Computed values

formula, space group, case, functional, remark, result, expt.
orthorhombic GeZrO3, Amm2, at the lattice parameters of GeSnO3, r²SCAN, -, electron effective mass m* 0.53 m_0, -
trigonal TiSi2C2Sn, P3m1, -, SevenNet-l3i5 (machine-learned potential), -, atomic volume 15.3 Å³ per atom, -
trigonal magnesium tin nitride, P3m1, ε_biax = -2% in the (0001) plane, PBE, without LO-TO splitting, highest phonon wavenumber at q = 0 (without LO–TO splitting) 655 cm-1, -
TaWS2Se2, -, free-standing 2D crystal, revPBE, -, density of states N(E) averaged over approximately E_F ± 0.2 eV 0.474 states/eV per atom, -
cubic MnRhNiGe, F-43m, -, PBEsol, -, formation energy -0.26 eV atom⁻¹, -
trigonal Y2NAs, P3m1, -, PBE, -, atomic volume 24.9 Å³ per atom, -
perovskite magnesium metagermanate, Pnma, "(001) in-plane biaxial strain of +1%, no out-of-plane cell relaxation", rigid-ion Morse (force field), -, strain energy E_s 3.052 meV atom⁻¹; mean in-plane stress σ_∥ (positive = tensile) 5.080 GPa, -
cubic BaLi4La, F-43m, -, PBEsol, -, formation energy 0.11 eV atom⁻¹, -
orthorhombic CoPt3Al2, Pmma, -, PBE, -, atomic volume 14.1 Å³ per atom, -
Ge2ZrTiO6, I4mm, -, LDA, -, harmonic mean of the directional hole effective masses 0.603 m_0, -
orthorhombic GeTi3O8, Cmmm, -, MACE-MPA-0 (machine-learned potential), -, atomic volume 10.4 Å³ per atom, -
rhombohedral Li2Sr6SbAsO12, R-3, ε_biax = -1.6% in the (11-20) plane, PET-OMat-S (machine-learned potential), -, strain energy E_s 4.126 meV atom⁻¹; mean in-plane stress σ_∥ (positive = tensile) -3.067 GPa, -
orthorhombic ordered Mg0.75Zn0.25O, Cmmm, -, PBEsol, -, calculated VBM–CBM gap 3.36 eV, -
monoclinic indium monoselenide, -, -, optB86b-vdW, -, atomic volume 26.4 Å³ per atom, -
MgZnO2, P3m1, -2% biaxial strain in the (10-10) plane, r²SCAN, -, total (electronic + ionic) dielectric constant 14.6, -
orthorhombic ordered Hf0.5Ti0.5Ge, Cmmm, -, PBEsol, -, atomic volume 16.9 Å³ per atom, -
cubic cesium lead iodide, Pm-3m, -, LDA, -, compression modulus 20 GPa, "CsPbI3 (orthorhombic Pnma): bulk modulus = 27.7 GPa (298 K, synchrotron XRD)"
GaAlSb2, R3m, -, SevenNet-0 (machine-learned potential), without LO-TO splitting, highest phonon wavenumber at q = 0 (without LO–TO splitting) 280 cm-1, -
CoSi, P63/mmc, started as NiAs type, r²SCAN, -, density of states N(E) averaged over approximately E_F ± 0.2 eV 0.482 states/eV per atom; ⟨v_F⟩ 5.539 10⁵ m/s; relative energy vs. the P213 polymorph 275.1 meV atom⁻¹, -
monoclinic silicon, C2/m, -, r2SCANh, -, calculated lowest direct band-gap energy E_dir 1.146 eV, Si (Fd-3m): smallest direct gap = 3.48 eV
orthorhombic Ba3Ti2SnO9, Cmmm, ε_biax = -2% in the (001) plane, rigid-ion Morse (force field), -, strain energy E_s 8.688 meV atom⁻¹; mean in-plane stress σ_∥ (positive = tensile) -5.459 GPa, -
tetragonal Sr2TiRuO6, I4/m, under uniaxial strain of -1.5% in the [001] direction, PBEsol, -, atomic volume 11.8 Å³ per atom, -
cubic AuZnGa, F-43m, -, PBEsol, -, compression modulus 97 GPa, -
orthorhombic ZrSi4C4Sn, Imm2, -, MACE-MPA-0 (machine-learned potential), -, wavenumber of the lowest-lying optical phonon at the Brillouin zone centre (negative if imaginary) -68.00 cm-1, -
orthorhombic MnCoPtPd, Pmm2, under uniaxial strain of -1.5% in the [100] direction, PBE, -, magnetic moment per atom 0.00 μB/atom, -
tetragonal BaFe2PAs, I4mm, "+3.6% [110] uniaxial strain, lateral dimensions fixed", r²SCAN, -, average nearest-neighbor distance 2.459 Å; shortest Ba nearest-neighbour distance 3.383 Å; maximum first-shell Ba–neighbour separation r_max 4.266 Å, -
monoclinic ordered In0.5GaAl0.5S3, Cm, -, MACE-MPA-0+D3(BJ) (machine-learned potential), -, atomic volume 20.1 Å³ per atom, -
SnS2, I-42d, +2.4% biaxial strain in the (001) plane, r²SCAN, -, total (electronic + ionic) dielectric constant 8.2, unstrained SnS2 (P-3m1): static permittivity = 17.8 (in the basal plane)
BaTiO3, Amm2, +3% uniaxial strain along [100], PBE, -, unit-cell edge length a 4.099 Å; b-axis lattice constant 5.709 Å; lattice parameter c 5.741 Å; density ρ 5.765 g/cm^3; average nearest-neighbor distance 2.083 Å; shortest Ti nearest-neighbour distance 1.860 Å, "BaTiO3 (Amm2): a = 3.981, b = 5.671, c = 5.69 Å (diffraction, on the paper's own axes); unstrained BaTiO3 (perovskite, P4mm): density = 6.02 g/cm³"
hexagonal ScPbAsBr2, P-6m2, at the lattice parameters of ScPbPBr2, r2SCAN+rVV10, -, calculated lowest direct band-gap energy E_dir 1.186 eV, -
trigonal NiPt, P3m1, -, MEAM (force field), -, atomic volume 13.2 Å³ per atom, -
In3BP2As2, R3m, -, PET-OMAD-S (machine-learned potential), -, G_H 27.84 GPa; VRH Young's modulus 73.49 GPa; elastic stiffness c11 99.84 GPa; elastic stiffness c12 48.45 GPa; elastic stiffness c13 43.55 GPa; elastic stiffness c33 147.9 GPa, -